{"compound": "cadmium antimonide (CdSb4)", "space_group": "P2_1/c", "method": "revTPSS", "density of states within about 0.4 eV of the Fermi energy [states/eV per atom]": 0.214}
{"compound": "C15 ScIr2", "experiment": "formation enthalpy -199 kJ/mol (by direct synthesis calorimetry)", "method": "SevenNet-l3i5 (machine-learned potential)", "formation energy [eV per atom]": -0.75}
{"compound": "CdZn5STe5", "space_group": "P3m1", "method": "PBEsol", "remark": "doubtful: the gap is so narrow that the bands may be inverted", "CBM effective mass [m₀]": 0.09}
{"compound": "ordered CuSe0.5Te0.5", "space_group": "P-6m2", "system": "+0.8% uniaxial strain along [0001]", "method": "PET-OMAD-S (machine-learned potential)", "remark": "without LO-TO splitting", "top zone-centre optical mode [cm⁻¹]": 181}
{"compound": "barium tungsten sulfide (Ba3WS6)", "space_group": "Fm-3m", "system": "at 1.5 GPa", "method": "r2SCAN", "theoretical smallest valence-to-conduction band gap at the same k-point [eV]": 0.352}
{"compound": "NaLi2CuTiSe4", "space_group": "P-42m", "method": "LDA", "CBM effective mass [m₀]": 1.16}
{"compound": "3R-MoSSe", "method": "r²SCAN+rVV10", "remark": "doubtful: it includes the strain energy of another functional's geometry", "formation energy [eV per atom]": -0.89}
{"compound": "Ga3Sb2As", "space_group": "P3m1", "method": "r2SCAN", "theoretical energy gap [eV]": 0.00}
{"compound": "BiScN2", "space_group": "C2/m", "method": "PBEsol", "mass density [g/cm^3]": 8.441, "average distance from each atom to its closest neighbor [Å]": 2.261, "lattice parameter a [Å]": 11.16, "lattice constant b [Å]": 3.362, "unit cell dimension c [Å]": 6.035, "conventional-cell β [degrees]": 101.4}
{"compound": "manganese selenide (MnSe)", "space_group": "P6_3/mmc", "experiment": "a = 3.87, c = 6.3 Å (NiAs type, powder, 4.2 K, neutron diffraction); MnSe (Fm-3m): density 5.55 g/cm³ (288 K)", "method": "PBEsol", "mass density [g/cm^3]": 6.293, "average distance from each atom to its closest neighbor [Å]": 2.605, "lattice parameter a [Å]": 3.677, "average distance from the Se site to its 6 nearest neighbors [Å]": 2.605}
{"compound": "scandium yttrium tantalum oxide (ScYTa2O8)", "space_group": "C2", "method": "MACE-MPA-0 (machine-learned potential)", "formation energy [eV per atom]": -3.35}
{"compound": "MnAl intermetallic", "space_group": "Pm-3m", "experiment": "MnAl (phase not stated): formation enthalpy -0.225 eV/atom", "method": "PBEsol", "formation energy [eV per atom]": -0.22}
{"compound": "ordered Nb0.25Ta0.75Si", "space_group": "Pmm2", "method": "r2SCAN", "remark": "doubtful: it includes the strain energy of another functional's geometry", "formation energy [eV per atom]": -0.28}
{"compound": "PbSn intermetallic", "space_group": "I-4m2", "method": "MACE-MPA-0 (machine-learned potential)", "volume per atom [Å3/atom]": 30.8}
{"compound": "calcium lead niobium oxide (CaPbNb2O6)", "space_group": "Amm2", "method": "LDA", "theoretical energy gap [eV]": 0.00}
{"compound": "černýite (Cu2CdSnS4)", "system": "+1.2% biaxial strain in the (001) plane", "method": "r2SCAN", "out-of-plane strain normal to (001) [%]": -1.624}
{"compound": "GeSb4Se4", "space_group": "P-3m1", "method": "LDA", "remark": "without LO-TO splitting", "top zone-centre optical mode [cm⁻¹]": 201}
{"compound": "TaNbB2", "space_group": "Amm2", "method": "PBE", "density of states within about 0.2 eV of the Fermi energy [states/eV per atom]": 0.232}
{"compound": "strontium titanium oxide (Sr3TiO5)", "space_group": "I4/mcm", "method": "rigid-ion Morse (force field)", "Hill-averaged shear modulus GH [GPa]": 35.57, "E_Hill [GPa]": 89.49, "C11 [GPa]": 97.14, "C12 [GPa]": 33.51, "C13 [GPa]": 46.84, "C33 [GPa]": 110.3}
{"compound": "TiPtSi", "space_group": "Pnma", "system": "-4.5% biaxial strain in the (001) plane", "method": "PET-MAD-S 1.6 (machine-learned potential)", "strain energy Es [meV per atom]": 59.01, "half-trace of the in-plane stress tensor (compression negative) [GPa]": -14.90}
{"compound": "Mg2SnSiN4", "space_group": "Pc", "method": "PBE", "mass density [g/cm^3]": 4.176, "average distance from each atom to its closest neighbor [Å]": 1.917, "lattice parameter a [Å]": 5.286, "lattice constant b [Å]": 6.772, "unit cell dimension c [Å]": 5.587, "conventional-cell β [degrees]": 90.00}
{"compound": "cubic CsSnI3", "method": "LDA", "Hill-averaged shear modulus GH [GPa]": 9.55, "E_Hill [GPa]": 25.38, "C11 [GPa]": 59.35, "C12 [GPa]": 7.52, "C44 [GPa]": 4.14, "Poisson's ratio νH in the Hill approximation": 0.329}
{"compound": "rubidium zinc arsenide (RbZn4As3)", "space_group": "P4/mmm", "system": "-1.6% uniaxial strain along [110]", "method": "CHGNet 0.3.0+D3(BJ) (machine-learned potential)", "strain energy Es [meV per atom]": 0.598, "applied uniaxial stress (σ > 0 for tension) [GPa]": -0.523}
{"compound": "K4AgAuBi2 intermetallic", "space_group": "C2/m", "method": "LDA (VWN)", "CBM effective mass [m₀]": 0.20}